When TmTaC2 (space group Pnma) is calculated with r²SCAN, the volume is 13.4 Å3/atom.

We ran r²SCAN on tetragonal LaYC2As (space group P4/mmm) and found that its volume is 20.3 Å3/atom.

We ran r²SCANh on triclinic NaAcMg4Zn12N12 (space group P1) and found that its volume is 12.6 Å3/atom.

Experimentally, RbDyO2 (R-3m) has a volume of 16.96 Å³/atom (diffraction). When hexagonal RbDyO2 (space group P63/mmc) is calculated with HSE, the volume is 17.1 Å3/atom.

When hexagonal V2PtC (space group P63/mmc) (ISPIN = 1) is calculated with r²SCAN, the volume is 11.7 Å3/atom.

We ran r²SCAN on orthorhombic CoRu2Si3 (space group P212121) and found that its volume is 12.4 Å3/atom.

We ran r²SCAN on orthorhombic Gd7Ti5O20 (space group Pmc21) and found that its volume is 13.5 Å3/atom.

We ran GGA-PBEsol on rhombohedral zinc monouranate (space group R-3m) and found that its volume is 11.4 Å3/atom.

When monoclinic WO2(SO4) (space group P21/c) is calculated with HSE06+D3, the volume is 12.5 Å3/atom.

When orthorhombic ordered Ga0.4Al0.6Sb (space group Imm2) is calculated with r²SCAN+rVV10, the volume is 28.9 Å3/atom.

When RbAu (Pm-3m) is measured, the volume is 34.64 Å³/atom (diffraction). When cubic rubidium auride (space group Pm-3m) is calculated with r²SCAN, the volume is 34.4 Å3/atom.

When trigonal Ti3Cd2B4 (space group P-3m1) is calculated with r²SCAN+rVV10, the volume is 12.1 Å3/atom.

When monoclinic Cr8PaTiSn7As7O48 (space group C2) is calculated with r²SCAN+U, the volume is 10.5 Å3/atom.

When Ba2SiS4 (space group Pnma) is calculated with r²SCAN+rVV10, the volume is 25.9 Å3/atom.

When triclinic PbMn8Si15O40 (space group P-1) is calculated with r²SCAN+U, the volume is 10.0 Å3/atom.

When orthorhombic InAl2N3 (space group Cmc21) is calculated with r²SCAN, the volume is 11.9 Å3/atom.

When ThPaSe4 (space group P2/m) (no spin) is calculated with r²SCAN+D4, the volume is 32.4 Å3/atom.

We ran r²SCAN on rhombohedral MgHf4C3N2 (space group R-3m) and found that its volume is 12.0 Å3/atom.

When tetragonal Tm2RuAl (space group P4/mmm) is calculated with r²SCAN, the volume is 20.5 Å3/atom.

We ran r²SCAN+rVV10 on Li2TlMgSbSe4 (space group Cm) and found that its volume is 24.1 Å3/atom.

We ran r²SCAN+rVV10 on monoclinic Cs4RbBiNbO3 (space group P21/c) and found that its volume is 36.8 Å3/atom.

When monoclinic ordered CuGa0.5Al0.5O2 (space group C2/m) is calculated with r²SCAN, the volume is 10.4 Å3/atom.

As measured, SnO2 (P42/mnm) has a volume of 11.97 Å³/atom (diffraction). When orthorhombic tin(IV) oxide (space group Pbcn) is calculated with r²SCAN, the volume is 12.0 Å3/atom.

We ran r²SCAN on warwickite MgScO(BO3) and found that its volume is 10.2 Å3/atom.

We ran HSE on orthorhombic LaHfTaO6 (space group Pna21) and found that its volume is 13.3 Å3/atom.

When trigonal Pb3Zr2TiO9 (space group P3m1) is calculated with r²SCAN, the volume is 13.9 Å3/atom.

When rhombohedral La3TbAu2As4 (space group R-3m) is calculated with r²SCAN, the volume is 25.3 Å3/atom.

We ran r²SCAN on Ba3TiSnS7 (space group P63) and found that its volume is 29.0 Å3/atom.

When VCoAs (space group F-43m) is calculated with r²SCAN, the volume is 13.9 Å3/atom.

We ran r²SCAN+rVV10 on rhombohedral BiSbS3 (space group R3m) and found that its volume is 25.3 Å3/atom.

When Ti3NbTc4 (space group I4/mmm) is calculated with r²SCAN, the volume is 15.1 Å3/atom.

We ran r²SCAN on rhombohedral Y6Hf7P14 (space group R-3) and found that its volume is 20.6 Å3/atom.